Calculated properties

DFT (r2SCAN) run on SrAg6Zn6 (C2/m), Al substituting for Zn (site 1 of 2), 1 in 12 finished: unit-cell parameter a = 10.68 Å, b = 9.280 Å, c-axis length = 5.165 Å, ⟨d⟩ from the doped site to its 10 NNs = 2.773 Å, relative change in mean atomic volume = 0.247 %
DFT (r2SCAN) run on Pt3Zn2 (P4/mmm) finished: unit-cell parameter a = 2.816 Å, c-axis length = 18.14 Å, calculated density = 16.54 g/cc, average nearest-neighbor distance = 2.667 Å, minimum nearest-neighbour distance = 2.633 Å
DFT (r2SCAN) run on Hf2RuRh (Fm-3m), iron on the rhodium site, 1 in 8 finished: unit-cell parameter a = 6.474 Å, ⟨d⟩ from the doped site to its 8 NNs = 2.768 Å, relative change in mean atomic volume = -0.414 %
DFT (r2SCAN) run on CaRhIn4 (Pmma), zinc on the indium site (next to 2 Ca, 8 In and 2 Rh), 1 in 16 finished: unit-cell parameter a = 8.672 Å, b = 4.202 Å, c-axis length = 7.473 Å, ⟨d⟩ from the doped site to its 12 NNs = 3.074 Å, relative change in mean atomic volume = -1.452 %
DFT (r2SCAN) run on LaHf2Ir2 (I4/mmm), platinum on the iridium site, 10% Pt finished: unit-cell parameter a = 4.522 Å, c-axis length = 10.99 Å, ⟨d⟩ from the doped site to its 5 NNs = 2.692 Å, relative change in mean atomic volume = 0.258 %
DFT (r2SCAN) run on TiNb10 (C2/m) finished: unit-cell parameter a = 13.58 Å, b = 4.664 Å, c-axis length = 7.203 Å, calculated density = 8.225 g/cc, average nearest-neighbor distance = 2.832 Å, interaxial angle β in the conventional cell = 120.1 deg
DFT (r2SCAN) run on Hf3FeN (Cmcm), gallium on the iron site, 1 in 6 finished: unit-cell parameter a = 3.238 Å, b = 11.16 Å, c-axis length = 8.626 Å, ⟨d⟩ from the doped site to its 6 NNs = 2.728 Å, relative change in mean atomic volume = 1.111 %
DFT (r2SCAN) run on Pb4S3Te (Cmmm), arsenic on the sulfur site (site 2 of 2), 1 in 12 finished: unit-cell parameter a = 8.627 Å, b = 12.21 Å, c-axis length = 4.347 Å, ⟨d⟩ from the doped site to its 6 NNs = 2.953 Å, relative change in mean atomic volume = -0.178 %
DFT-PBEsol run on Zn2InAl2, (100) film, about 10 Å thick (on the ordered crystal's own axes) finished: unit-cell parameter a = 3.965 Å, b = 11.52 Å, average nearest-neighbor distance = 2.614 Å, distance between the outermost atomic planes = 8.068 Å
DFT (r2SCAN) run on famatinite-type Cu3AsSe4 finished: unit-cell parameter a = 5.563 Å, c-axis length = 11.07 Å [lab value: a = 5.57, c = 10.957 Å (tetragonal, sphalerite-like)]
DFT (r2SCAN) run on ScIr2NiB (P4/mmm) finished: unit-cell parameter a = 4.111 Å, c-axis length = 3.909 Å
DFT (r2SCAN) run on C15 ScIr2 (Fd-3m), Nb substituting for Sc, 1 in 8 finished: unit-cell parameter a = 7.361 Å, ⟨d⟩ from the doped site to its 16 NNs = 3.057 Å, relative change in mean atomic volume = -0.472 %
DFT (r2SCAN) run on HfAu2In (Fm-3m) finished: unit-cell parameter a = 6.735 Å [lab value: a = 6.514 Å (diffraction)]
DFT (r2SCAN) run on Pd6CuAs (C2/m) finished: unit-cell parameter a = 5.797 Å, b = 5.795 Å, c-axis length = 7.486 Å
DFT (r2SCAN) run on InGa2AlP4 (P-42m) finished: unit-cell parameter a = 5.561 Å, c-axis length = 5.581 Å
DFT (r2SCAN) run on Ca2Cu4Zn3Al (P-4m2) finished: unit-cell parameter a = 3.988 Å, c-axis length = 10.86 Å
r2SCAN+D3(BJ) run on HfS3 (P21/m) finished: unit-cell parameter a = 5.087 Å, b = 3.584 Å, c-axis length = 8.949 Å, calculated density = 5.636 g/cc, average nearest-neighbor distance = 2.321 Å, interaxial angle β in the conventional cell = 97.32 deg [lab value: a = 5.114, b = 3.608, c = 8.974 Å (monoclinic ZrSe3-type, powder XRD, on the paper's own axes), density = 5.7 g/cm³]
DFT (r2SCAN) run on TiNb2Cu (P4mm), vanadium on the titanium site, 1 in 8 finished: unit-cell parameter a = 3.283 Å, c-axis length = 5.966 Å, ⟨d⟩ from the doped site to its 14 NNs = 2.912 Å, relative change in mean atomic volume = -0.620 %
DFT (r2SCAN) run on HfSi2 (C2/c), nickel on the silicon site (next to 6 Hf and 2 Si), 1 in 20 finished: unit-cell parameter a = 3.664 Å, b = 14.49 Å, c-axis length = 3.652 Å, ⟨d⟩ from the doped site to its 8 NNs = 2.640 Å, relative change in mean atomic volume = -0.212 %
DFT (r2SCAN) run on InCuFe2Se4 (I-42m), mercury on the indium site, 1 in 4 finished: unit-cell parameter a = 5.674 Å, c-axis length = 11.63 Å, ⟨d⟩ from the doped site to its 4 NNs = 2.659 Å, relative change in mean atomic volume = -0.296 %
hybrid DFT (HSE06) run on K2NiF6 (Fm-3m) finished: unit-cell parameter a = 8.204 Å, calculated density = 3.018 g/cc, average nearest-neighbor distance = 2.022 Å, minimum nearest-neighbour distance = 1.767 Å [lab value: a = 8.11 Å (cubic)]
DFT (r2SCAN) run on LaTa2N4 (Cmcm), yttrium on the lanthanum site, 1 in 6 finished: unit-cell parameter a = 3.183 Å, b = 10.29 Å, c-axis length = 10.53 Å, ⟨d⟩ from the doped site to its 6 NNs = 2.447 Å, relative change in mean atomic volume = -0.923 %
HSE06+D3 run on PtBr2I2 (Cmmm), chlorine on the iodine site, 1 in 10 finished: unit-cell parameter a = 8.297 Å, b = 9.186 Å, c-axis length = 3.914 Å, ⟨d⟩ from the doped site to its 2 NNs = 2.417 Å, relative change in mean atomic volume = -1.852 %
hybrid DFT (HSE06) run on LiBa2ReN4 (P21/m), W substituting for Re, 25% W finished: unit-cell parameter a = 6.532 Å, b = 6.005 Å, c-axis length = 7.537 Å, ⟨d⟩ from the doped site to its 4 NNs = 1.863 Å, relative change in mean atomic volume = 0.828 %
hybrid DFT (HSE06) run on Ca3MoO6 (R-3), sulfur on the oxygen site (site 1 of 2), 1 in 24 finished: unit-cell parameter a = 9.409 Å, c-axis length = 11.04 Å, mean shortest interatomic distance from the doping site = 2.470 Å, relative change in mean atomic volume = 3.184 %
DFT (r2SCAN) run on Fe3Pt4Ni5 (P-4m2) finished: unit-cell parameter a = 3.746 Å, c-axis length = 10.88 Å
DFT (r2SCAN) run on NaCl-type BaPo finished: unit-cell parameter a = 7.202 Å [lab value: a = 7.119 Å (NaCl type, 298 K)]
DFT (r2SCAN) run on InNiBi (F-43m) finished: unit-cell parameter a = 6.386 Å
DFT (r2SCAN) run on KLi2AcBi2 (P-3m1), Zn substituting for Li, 1 in 8 finished: unit-cell parameter a = 4.878 Å, c-axis length = 9.317 Å, ⟨d⟩ from the doped site to its 3 NNs = 2.829 Å, relative change in mean atomic volume = -0.199 %
DFT (r2SCAN) run on YAuAl (Pnma), Cd substituting for Au, 1 in 8 finished: unit-cell parameter a = 7.215 Å, b = 4.485 Å, c-axis length = 7.784 Å, ⟨d⟩ from the doped site to its 4 NNs = 2.753 Å, relative change in mean atomic volume = 1.200 %
DFT (r2SCAN) run on CdHg2ZnS4 (I-42m), antimony on the sulfur site, 1 in 16 finished: unit-cell parameter a = 5.782 Å, c-axis length = 11.75 Å, ⟨d⟩ from the doped site to its 4 NNs = 2.681 Å, relative change in mean atomic volume = 2.000 %
DFT (r2SCAN) run on rocksalt GaTe (Fm-3m), bismuth on the gallium site, 1 in 27 finished: unit-cell parameter a = 5.898 Å, ⟨d⟩ from the doped site to its 6 NNs = 3.072 Å, relative change in mean atomic volume = 1.547 %